Computed values

TaWAl₂ (space group Pm) was studied in HSE06 hybrid DFT, where its calculated band gap equals 0.00 eV.
orthorhombic antimony selenide ((010) biaxial strain, ε = -3%) was studied in sX-LDA, where its calculated band gap equals 1.01 eV. When unstrained Sb2Se3 (orthorhombic, Pnma) is measured, the band gap is 1.2 eV (0 K, approximate).
hcp rhodium (under 4 GPa pressure) was studied in DFT (PBEsol), where its calculated band gap equals 0.00 eV. In experiments on Rh (Fm-3m) at ambient pressure, the band gap is 0 eV (a metal, no gap).
Within r2SCAN+D3(BJ)-ATM, hexagonal delafossite ScCuO₂ (uniaxially strained by -1% along [11̄00]) is found to have a calculated band gap of 2.53 eV. In the lab, unstrained ScCuO2 (3-layer polytype, R-3m) shows an optical gap of 3.88 eV (powder, UV-vis absorption spectra).